Calculated properties

- Sr₃Ga₂O₆ [No. 139]: HSE06 theoretical band-gap energy 2.90 eV
- Ti₅Fe₃ [No. 229]: r²SCAN theoretical band-gap energy 0.00 eV
- olivine-type Cd₂GeO₄ [No. 62]: r²SCAN+rVV10 theoretical band-gap energy 1.67 eV; vs expt.: band gap 3.15 eV (indirect)
- Cd2SnO4 [Pbam]: HSE06 theoretical band-gap energy 2.10 eV
- AuScW₂O₈ [No. 13]: r²SCAN theoretical band-gap energy 0.88 eV
- Zr4PbC2 [Cmcm]: r²SCAN theoretical band-gap energy 0.00 eV
- Cs₃SbSe₃ [No. 198]: HSE06 theoretical band-gap energy 3.09 eV
- Li₂(BF₄)F [No. 141]: r²SCAN theoretical band-gap energy 8.63 eV
- Mg3CdTe4 [P-43m]: DD-RSH-CAM with spin-orbit coupling theoretical band-gap energy 3.09 eV; vs expt.: Mg3CdTe4 (alloy, F-43m): band gap 2.8 eV (film)
- AgVOF₄ [No. 14]: G0W0 with spin-orbit coupling theoretical band-gap energy 3.59 eV
- TiMn2GaC2 [P63/mmc]: r²SCAN theoretical band-gap energy 0.00 eV
- yellow-phase RbPbI₃: DD-r²SCANH with spin-orbit coupling theoretical band-gap energy 3.13 eV